{"compound": "TiSn2S3Se3", "space_group": "P3m1", "system": "-0.8% uniaxial strain along [1-100]", "method": "PBE+D3(BJ)", "cell volume per atom [Å³/atom]": 22.6}
{"compound": "Ta3WMo3", "space_group": "R3m", "method": "EAM (force field)", "cell volume per atom [Å³/atom]": 16.6}
{"compound": "In4NPAs2", "space_group": "R3m", "system": "-3% uniaxial strain along [0001]", "method": "GFN1-xTB (tight binding)", "cell volume per atom [Å³/atom]": 24.2}
{"compound": "alpha-LiGaO2", "space_group": "R-3m", "method": "PW91", "cell volume per atom [Å³/atom]": 9.3, "measured": "LiGaO2 (Pna21): volume = 10.75 Å³/atom (diffraction)"}